HSE predicts that Rb3OI [#221] has a theoretical least direct gap of 1.71 eV.

HSE predicts that ZrSiO4 [I41/amd] has a theoretical least direct gap of 6.73 eV and a theoretical band gap with spin-orbit coupling of 6.45 eV. When it is measured, the band gap is 7.1 eV (estimate from synchrotron-excited luminescence spectra).

HSE gives LiAlCl4 [#82] a theoretical least direct gap of 7.38 eV.

HSE predicts that GeTc2O6 [C2/m] has a theoretical least direct gap of 2.90 eV and a density of 6.80 g/cm³.

HSE predicts that CdGa2SnAs4 [#121] has a theoretical least direct gap of 0.63 eV.

HSE predicts that Ag2InI5 [#5] has a theoretical least direct gap of 2.33 eV.

r2SCANh predicts that BaMn2SbP [#107] has a theoretical least direct gap of 1.02 eV and a density of 5.28 g/cm³.

HSE gives V4Mo3O19 [#11] a theoretical least direct gap of 3.35 eV.

r²SCAN gives ordered Sc0.2Ga0.8N [#36] a theoretical least direct gap of 2.91 eV.

GGA-PBEsol gives Be2As2O7 [#2] a theoretical least direct gap of 2.95 eV.

HSE predicts that SrRu2O6 [#162] has a theoretical least direct gap of 2.49 eV and a density of 5.20 g/cm³. Experimentally, it has a band gap of 0.4 eV (single crystal, 10 K, Ru L3 RIXS).

r2SCAN+rVV10 predicts that AgZn3ScSe5 [#156] has a theoretical least direct gap of 1.45 eV.